Simulation summary

r2SCAN predicts that B-type Y2O3 (uniaxially strained by +2.25% along [100]) (remark: without LO-TO splitting) has a highest optical phonon frequency at Γ of 607 cm-1. Experiment gives unstrained Y2O3 (Ia-3) a highest zone-centre phonon of 592 cm⁻¹ (powder, Raman).
r2SCAN+SOC predicts that NaCl-type InP has a density of states within about 0.2 eV of the Fermi energy of 0.506 states/eV per atom and a Fermi velocity averaged over the Fermi surface of 6.937 10⁵ m/s.
HSE06 predicts that As2 Cr3 O2 Sr2 in I-4m2 (biaxially strained by -2% in the (001) plane) has a total magnetic moment per atom of 0.4 μB per atom.
PBEsol+DMFT gives cobalt gallium selenide (CoGa2Se4) in I-42m (biaxially strained by -1.5% in the (001) plane) a largest paramagnetic-state d-shell local moment at long times of 2.832 Bohr magnetons and a maximum instantaneous local moment of a d shell of 2.872 Bohr magnetons.
PBEsol predicts that In2SbTe in P4/mmm has a frequency of the lowest Γ-point optical mode (negative values denote imaginary frequencies) of 24.32 cm-1, a ρab (phonon-limited, 300 K) of 19.75 uOhm cm, a phonon resistivity ρph parallel to c at T = 300 K of 18.03 uOhm cm, an electron-phonon mass enhancement parameter λ of 0.606 and an electronic mean free path at T = 300 K of 8.813 nm.
r2SCAN gives TiAu2Al intermetallic in P6_3/mmc a mass density of 11.29 g cm⁻³, a mean nearest-neighbour distance of 2.676 Å, a lattice parameter a of 4.358 Å, a c-axis length of 8.387 Å and a mean bond length between the Ti site and its 8 nearest neighbours of 2.853 Å.
PBEsol gives hafnium tin oxide (Hf3SnO8) in I-42m (biaxially strained by +1.2% in the (001) plane) a total (electronic + ionic) dielectric constant of 102. When unstrained Hf3SnO8 (alloy, Pbcn) is measured, the static permittivity is 13 (dielectric measurement).
PET-OMAD-S (machine-learned potential) gives Ta2NbN3 in Cm (remark: without LO-TO splitting) a highest optical phonon frequency at Γ of 562 cm-1.
HSE06 gives TaW2Cr intermetallic in Imm2 an E_form of 0.3 eV per atom.
PET-MAD-S 1.6 (machine-learned potential) gives indium platinum telluride (InPt2Te3) in P-3m1 a polycrystalline shear modulus in the Voigt-Reuss-Hill approximation of 20.42 GPa, a modulus of elasticity (Hill average) of 51.12 GPa, a single-crystal elastic constant C11 of 89.32 GPa, a single-crystal elastic constant C12 of 33.58 GPa, a single-crystal elastic constant C13 of 23.51 GPa and a single-crystal elastic constant C33 of 28.14 GPa.
LDA predicts that greenockite (CdS) (uniaxially strained by -2% along [0001]) has a calculated energy gap of 1.0 eV. Experimentally, unstrained CdS (greenockite, P63mc) has a band gap of 2.4 eV.
PBEsol gives W2RuAg intermetallic in Cmmm an E_form of 0.4 eV per atom.
PBEsol gives Al1 As2 Ga3 Sb2 in P3m1 a volume per atom of 26 Å³/atom.
r2SCAN predicts that potassium silver bismuth chloride (KAg2BiCl6) in R-3 has a volume per atom of 31 Å³/atom.
GFN1-xTB (tight binding) predicts that Si has a volume per atom of 22 Å³/atom. When it is measured, the volume is 20.02 Å³/atom (298 K, diffraction).
MACE-MPA-0 (machine-learned potential) predicts that barium titanium nitride (BaTi2N3) in Immm (remark: without LO-TO splitting) has a highest optical phonon frequency at Γ of 460 cm-1.